DFT results

mBEEF run on ScZrRuIr in F-43m, No. 216 (remark: doubtful) finished: mean Fermi velocity = 3.723 10⁵ m/s
SG4 run on Na2Li2CaP2 in R-3m, on the lattice of Na2Li2SrP2 (remark: doubtful) finished: static permittivity = 18.1
rev-vdW-DF2 run on ordered In₀.₃₇₅Ga₀.₆₂₅As in R3m, No. 160 (remark: doubtful: it includes the strain energy of another functional's geometry) finished: energy of formation = -0.23 eV/atom
r2SCAN meta-GGA run on BaSr4Ca in P4/mmm finished: lowest optical phonon at the zone centre (negative if imaginary) = 48.77 cm⁻¹
GAM run on MgNiP in P-6m2, No. 187 finished: lowest optical phonon at the zone centre (negative if imaginary) = 212.0 cm⁻¹
HSE06 hybrid DFT run on LaPd₂Cd in R-3m, No. 166 finished: elastic constant C13 = 50.70 GPa, elastic constant C33 = 96.37 GPa, elastic constant C44 = 25.62 GPa, Poisson's ratio (Hill average) = 0.338, longitudinal speed of sound in a polycrystal = 3.561 km/s, transverse speed of sound in a polycrystal = 1.762 km/s
r2SCAN+D3(BJ) run on W₂Ti₂S₇Se in P3m1, No. 156, +3% (0001) biaxial strain, out-of-plane dimension fixed finished: calculated band gap = 0.00 eV
DFT (PBEsol) run on Sc₄O in Pm-3m, No. 221 (remark: without LO-TO splitting) finished: top optical phonon = 341 cm-1
r2SCAN+rVV10 run on InAg₂Sb in R-3m, No. 166 finished: density of states within about 0.2 eV of the Fermi level = 0.344 states/eV per atom, mean Fermi velocity = 8.845 10⁵ m/s
HSE06 hybrid DFT run on SrMgO2 in P4/nmm finished: calculated band gap = 4.79 eV
DFT (PBEsol) run on RbKZn₂Sb₂ in P-3m1, No. 164 finished: lowest optical phonon at the zone centre (negative if imaginary) = 38.22 cm⁻¹
DFT (PBEsol) run on Ir₃ZnGa₂ in P4/mmm, No. 123 finished: lowest optical phonon at the zone centre (negative if imaginary) = 64.09 cm⁻¹, resistivity from phonons at 300 K (in the basal plane) = 3.804 μΩ cm, resistivity from phonons at 300 K (along c) = 4.543 μΩ cm, electron-phonon coupling constant λ = 0.130, electrons' mean free path at 300 K = 38.27 nm
r2SCAN0 run on NaCuS in P-6m2, No. 187 finished: calculated smallest direct gap = 2.440 eV
DFT (PBEsol) run on AsNbO₄ in Cmc2₁, No. 36 finished: energy of formation = -2.01 eV/atom
r2SCAN meta-GGA run on Cs2TiBr5I in I4mm, +1% biaxial strain in the (110) plane finished: calculated smallest direct gap = 1.444 eV
HSE06+D3(BJ) run on 1T-HfSe2 in P-3m1, at 1.5 GPa finished: calculated band gap = 0.55 eV; vs experiment: HfSe2 (CdI2-type layered hexagonal, P-3m1) at ambient pressure: band gap = 1.22 eV (single crystal, 300 K, optical absorption)
r2SCAN+D4 run on CaMg₂P₂O₈ in R-3, No. 148 finished: lowest optical phonon at the zone centre (negative if imaginary) = -35.47 cm⁻¹, mean electronic relative permittivity = 2.820, long-wavelength refractive index (mean over directions) = 1.679, birefringence (extraordinary less ordinary index) = -0.004
MACE-MPA-0 (machine-learned potential) run on NaPN₂ in Fd-3m, No. 227 finished: volume = 12.9 Å³/atom; vs experiment: NaPN2 (I-42d): volume = 10.78 Å³/atom (diffraction)
DFT (PBEsol) run on TiPtSi in F-43m finished: volume = 16.6 Å³/atom
PET-OMAD-S (machine-learned potential) run on Nb4VCrC2N4 in Cm, +3% biaxial strain in the (100) plane finished: lowest optical phonon at the zone centre (negative if imaginary) = 126.3 cm⁻¹
r2SCAN+SOC run on W4Mo in P-1 finished: calculated band gap = 0.00 eV
PBEsol+SOC run on full-Heusler CrCo₂Al, biaxial ε∥ = +1%, (001) plane finished: net moment = 0.75 μB/atom; vs experiment: unstrained CrCo2Al (Fm-3m): saturation moment per atom = 0.388 μB (ground state)
AM05 run on ZrRuFeSi in F-43m, No. 216 finished: calculated band gap = 0.25 eV
PET-OMAD-S (machine-learned potential) run on SrMg₂NSb in P4/mmm, No. 123 (remark: doubtful: the cell and its end members may not have kept one structure) finished: energy of mixing from Sr3NSb and Mg3NSb in the Pm-3m structure = 90.83 meV/atom